Simulation summary

MgTi₂C (space group R3m, #160)
functional: HSE12
calculated band gap: 0.00 eV

Al₃PAsSb (space group C222, #21), uniaxial strain ∥ [010]: -3%
functional: DFT (PBEsol)
lowest optical phonon at the zone centre (negative if imaginary): 69.39 cm⁻¹
mean lattice thermal conductivity at 300 K: 20.63 W/(m K)
mean lattice thermal conductivity at 300 K with a single isotope of each element: 20.86 W/(m K)

TiNb3V2Bi2 (space group I4mm)
functional: r2SCAN meta-GGA
density: 9.550 g/cm³
mean distance to the nearest neighbour: 2.792 Å
lattice constant a: 4.960 Å
lattice constant c: 11.96 Å
mean distance from Ti to its 14 nearest neighbours: 3.084 Å
mean distance from Nb to its 14 nearest neighbours: 3.087 Å

Be₂C₃ (space group Pnnm, #58)
functional: r2SCAN meta-GGA
lowest optical phonon at the zone centre (negative if imaginary): 268.3 cm⁻¹
mean electronic relative permittivity: 6.853
long-wavelength refractive index (mean over directions): 2.618

Sn₄AsI₅ (space group C2/m, #12)
functional: r2SCAN+SOC
remark: doubtful: it includes the strain energy of another functional's geometry
energy of formation: -0.47 eV/atom

Cs₂AgRhCl₆ (space group P3̄m1, #164), (101̄0) plane strained biaxially by +2%, remaining dimensions unchanged
functional: DFT (PBEsol)
energy relative to the unstrained cell: 1.681 meV/atom
mean in-plane stress, positive in tension: 0.454 GPa

VC (space group Cmcm, #63)
functional: DFT (PBEsol)
volume: 8.2 Å³/atom
lab value: VC (Fm-3m): volume = 9.14 Å³/atom (diffraction)

BiTe₃ (space group P4/mmm, #123)
functional: HSE06 hybrid DFT
calculated band gap: 0.00 eV

Y₂PdSn₃ (space group Cm, #8)
functional: HSE06 hybrid DFT
density of states within about 0.2 eV of the Fermi level: 0.462 states/eV per atom

MgZn3Se4 (space group P3m1)
functional: GLLB-SC
mean electron mass: 0.14 m_e

Ir2CoNi (space group C2/m), +1.5% uniaxial strain along [100]
functional: LDA (VWN)
density of states within about 0.2 eV of the Fermi level: 1.475 states/eV per atom
mean Fermi velocity: 3.112 10⁵ m/s
spin polarisation near the Fermi level: -10.61 %
largest spin moment on one atom: 1.541 μB

ZnSiN2 (space group I-42d)
functional: DFT (PBEsol)
static permittivity: 9.6

Pd₃ZnO₆ (space group Cmmm, #65)
functional: PBEsol+DMFT
largest lasting moment of a d shell in the paramagnet: 0.035 μB
largest instantaneous moment of a d shell: 1.123 μB

BeOsSi (space group I4mm)
functional: LAK
volume: 11.4 Å³/atom

chalcopyrite CuBSe₂, uniaxial strain ∥ [110]: +1.5%
functional: HSE06 hybrid DFT
calculated band gap: 2.36 eV

AgYZn4 (space group P6/mmm)
functional: MS2
energy of formation: -0.27 eV/atom

In (space group Cmcm, #63)
functional: DFT (PBEsol)
volume: 25.8 Å³/atom
lab value: In (I4/mmm): volume = 26.14 Å³/atom (diffraction)

TaPd₃ (space group Pmmn, #59), fixed TaNi₃ cell
functional: r2SCAN meta-GGA
density of states within about 0.2 eV of the Fermi level: 0.391 states/eV per atom

Ni10SnGe (space group C2/m)
functional: SevenNet-0 (machine-learned potential)
energy of formation: -0.13 eV/atom

Cd₃BeN₂O (space group P4/mmm, #123), fixed Ca₃BeN₂O cell
functional: HSE06 hybrid DFT
density of states within about 0.2 eV of the Fermi level: 0.070 states/eV per atom

NbS (space group P6̄m2, #187), ε_biax = -1% in the (101̄0) plane
functional: SevenNet-0 (machine-learned potential)
lowest optical phonon at the zone centre (negative if imaginary): 219.5 cm⁻¹

AgNa₂LaI₆ (space group R3, #146)
functional: AM05
remark: doubtful: it includes the strain energy of another functional's geometry
energy of formation: -1.18 eV/atom

Cs₂PbCl₂At₂ (space group I4/mmm, #139)
functional: PET-MAD-S 1.6 (machine-learned potential)
elastic constant C44: 6.05 GPa
Poisson's ratio (Hill average): 0.236

Y3Sc2InN6 (space group C2/m), +3.6% uniaxial strain along [010], other dimensions held
functional: r2SCAN meta-GGA
remark: doubtful
mean electronic relative permittivity: 8.630
long-wavelength refractive index (mean over directions): 2.938